Calculated properties

We ran PBE+D3(BJ) on SbBr3 (C2/m, no. 12) and found that its calculated lowest direct band-gap energy E_dir is 2.179 eV.

When the (11-20) surface of In2NP (P3m1) (9.5 Å film) is calculated with GGA-PBEsol, the calculated lowest direct band-gap energy E_dir is 0.407 eV.

When the (110) surface of zinc-blende CdTe (F-43m) (6.8 Å film) is calculated with HSE, the calculated lowest direct band-gap energy E_dir is 2.364 eV. Experimentally, bulk CdTe (zincblende, F-43m) has a band gap of 1.43 eV (298 K).

We ran LDA on a two-dimensional structure of PtSeTe (P3m1, no. 156) (1 ML) and found that its calculated lowest direct band-gap energy E_dir is 1.234 eV.

When TlSe-type TlInS2 (100) (film thickness 7.7 Å) is calculated with r²SCAN, the calculated lowest direct band-gap energy E_dir is 1.724 eV. As measured, bulk TlInS2 (layered, C2/c) has a smallest direct gap of 2.58 eV (10 K, absorption and reflection spectroscopy).

When the (001) surface of AlN (Fm-3m) (6.1 Å film) is calculated with HSE, the calculated lowest direct band-gap energy E_dir is 4.243 eV. Experimentally, AlN (F-43m) has a smallest direct gap of 5.93 eV (film, spectroscopic ellipsometry).

We ran GGA-PBE on wurtzite-derived ZnSiN2 (010) (film thickness 6.3 Å) and found that its calculated lowest direct band-gap energy E_dir is 2.629 eV.

When a two-dimensional structure of In5GaSe6 (Cm, no. 8) (N = 2 layers) is calculated with HSE06@PBE, the calculated lowest direct band-gap energy E_dir is 1.767 eV.

We ran PBE+D3(BJ) on GaBAsSb (11-20) (R3m, no. 160) (film thickness 7.7 Å) and found that its calculated lowest direct band-gap energy E_dir is 0.925 eV.

We ran PBE+D3(BJ) on a two-dimensional structure of Na2H6SnO6 (R-3, no. 148) (1 ML) and found that its calculated lowest direct band-gap energy E_dir is 3.924 eV.

We ran HSE06@PBE on Cs2PtH6 (Fm-3m, no. 225) and found that its calculated lowest direct band-gap energy E_dir is 4.836 eV.

We ran HSE06@PBE on a two-dimensional structure of GeBiSbTe4 (P21/m, no. 11) (1 ML) and found that its calculated lowest direct band-gap energy E_dir is 1.274 eV. In experiments on bulk GeBiSbTe4 (trigonal, R-3m), the band gap is 0.2 eV.

When a two-dimensional structure of ordered Sb2Se1.5Te1.5 (Cm, no. 8) (1 ML) is calculated with rev-vdW-DF2, the calculated lowest direct band-gap energy E_dir is 0.909 eV.

When the (100) surface of Si3GeSn2 (I-4m2) (4.1 Å film, hydrogen-capped) is calculated with PBE0@PBE, the calculated lowest direct band-gap energy E_dir is 2.809 eV.

We ran HSE on YSc2InAlN5 (Imm2, no. 44) and found that its calculated lowest direct band-gap energy E_dir is 2.063 eV.

When 2H epsilon-GaSe is calculated with LDA, the calculated lowest direct band-gap energy E_dir is 0.550 eV. Measurements on it find a smallest direct gap of 2.02 eV (2H epsilon layered hexagonal, 300 K, optical absorption).